DFT results

With r2SCAN, we obtain for hexagonal Ba₃Ge₄Ta₆O₂₆ [P6̄2m] a V/N of 14.5 Å^3/atom.
With r2SCAN, we obtain for hexagonal GaSc₆Si₂ [P6̄2m] a V/N of 20.7 Å^3/atom.
With r2SCAN, we obtain for LuGaO3 [P63/mmc] a V/N of 11.9 Å^3/atom.
In experiments on SnSrO3 (Pnma), the volume is 13.13 Å³/atom (diffraction). Calculations on cubic SnSrO₃ [Pm3̄m] with r²SCAN+rVV10 yield a V/N of 13.3 Å^3/atom.
With r²SCANh, we obtain for NaAg7Ga8Se8S8 [P1] a V/N of 23.2 Å^3/atom.
Calculations on orthorhombic PtScSi [Pnma] with r²SCAN+rVV10 yield a V/N of 16.4 Å^3/atom.
Calculations on RbTlSiS3 [C2/m] with HSE06 yield a V/N of 30.0 Å^3/atom.
With r2SCAN, we obtain for kesterite-type ZnCu₂SiTe₄ a V/N of 26.6 Å^3/atom.
Calculations on triclinic Al₈Cu₄Ag₃TlTe₁₆ [P1] (NM calculation) with HSEsol yield a V/N of 28.7 Å^3/atom.
With HSE06, we obtain for orthorhombic CeCs₂O₃ [Cmc2₁] a V/N of 24.1 Å^3/atom.
Experimentally, Ba3Ti3O12B2 (P-62m) has a volume of 13.03 Å³/atom (diffraction). With r2SCAN, we obtain for hexagonal Ba₃Ti₃O₁₂B₂ [P6̄2m] a V/N of 12.8 Å^3/atom.
Calculations on orthorhombic ordered Sr₀.₅Ca₀.₅Zn [Pmc2₁] with r2SCAN yield a V/N of 29.0 Å^3/atom.
Measurements on Ru7B3 (P63mc) find a volume of 11.37 Å³/atom (diffraction). With r2SCAN, we obtain for hexagonal Ru₇B₃ [P6₃mc] a V/N of 11.3 Å^3/atom.
With r2SCAN, we obtain for monoclinic PdSi₃₁B₁₆P₁₆ [C2] a V/N of 15.2 Å^3/atom.
Calculations on trigonal InGeS₃ [P3̄1m] with HSE06+D3 yield a V/N of 21.4 Å^3/atom.
With r2SCAN, we obtain for hexagonal AcN [P6₃mc] a V/N of 24.9 Å^3/atom.
With PBEsol, we obtain for rhombohedral NbZrC₂ [R3̄m] a V/N of 11.8 Å^3/atom.
In the lab, Ta2Te3 (C2/m) shows a volume of 25.83 Å³/atom (diffraction). Calculations on Ta2Te3 [P63/mmc] (no spin) with r²SCAN+rVV10 yield a V/N of 24.8 Å^3/atom.
With r2SCAN, we obtain for tetragonal TcV₈ [I4/mmm] a V/N of 13.3 Å^3/atom.
Calculations on triclinic Cu₁₃Ge₂ [P1̄] with r2SCAN yield a V/N of 11.9 Å^3/atom.
When ZnCu2Ni (P4/mmm) is measured, the volume is 12.01 Å³/atom (diffraction). With OFR2, we obtain for tetragonal ZnCu₂Ni [P4/mmm] a V/N of 11.3 Å^3/atom.
With HSEsol, we obtain for triclinic Cd₈Mg₃PbTe₁₂ [P1] a V/N of 34.7 Å^3/atom.
Calculations on Ba6Ga2O [P21/c] with r2SCAN yield a V/N of 38.6 Å^3/atom.
Calculations on AuCd5 [P-62m] with r2SCAN yield a V/N of 20.3 Å^3/atom.
Calculations on triclinic V₇AuCu₁₆Cs₈Se₃₂ [P1] with r²SCAN+rVV10 yield a V/N of 25.9 Å^3/atom.
Calculations on Zr2Ir [Pnma] with r2SCAN yield a V/N of 20.5 Å^3/atom.
With r²SCAN+rVV10, we obtain for CsSc2Br6 [C2/m] a V/N of 36.8 Å^3/atom.
With r2SCAN, we obtain for monoclinic Mo₂ScO₆ [P2₁/c] a V/N of 11.3 Å^3/atom.
Calculations on orthorhombic Al₂Zn₃Y₃ [Cmcm] with r2SCAN yield a V/N of 21.2 Å^3/atom.
Measurements on ZrSrO3 (Pnma) find a volume of 13.79 Å³/atom (diffraction). With r²SCAN+rVV10, we obtain for rhombohedral ZrSrO₃ [R3m] a V/N of 14.2 Å^3/atom.
With r2SCAN, we obtain for orthorhombic VTi₃C₂ [Imma] a V/N of 12.6 Å^3/atom.
With r²SCAN+rVV10, we obtain for cubic ordered HgTe₀.₇₅S₀.₂₅ [P4̄3m] a V/N of 32.3 Å^3/atom.